Formula	Space group	Case	Theory	Remark	Volume per atom [Å^3/atom]	expt.
MoCrN	P4/nmm	-	OFR2	-	10.5	-
NbVW	P-3m1	-	HISS	doubtful: it relaxed to a cell whose proportions differ from the given one's by over 8%	15.5	-
cubic TiMo₃	Fm3̄m	-	r²SCAN+SOC	-	15.6	-
monoclinic Hf₂ZrS₄Se₂	Cm	-	rev-vdW-DF2	-	23.3	-
SnO2	Pnma	-	rigid-ion Morse (force field)	-	12.8	SnO2 (P42/mnm): volume = 11.92 Å³/atom (diffraction)
orthorhombic FeSbAs	Pmn2₁	-	PET-OMat-S (machine-learned potential)	-	17.8	-
Zr3TiSe2Te6	P2/m	-	HSE06+D3(BJ)	-	26.1	-
tetragonal Hf₄Cr	I4/m	-	PET-OMat-S (machine-learned potential)	-	20.2	-
hexagonal HfAl₂	P6/mmm	-	LAK	-	17.7	-
orthorhombic Nb₂Mo₂CN₂	Imm2	-	HSE	-	11.3	-
triclinic LiS₈	P1̄	P = 4.5 GPa	DFT-LDA	-	17.1	-
orthorhombic Hg₄ZnSe₄Te	Imm2	-	Stillinger-Weber (force field)	-	28.1	-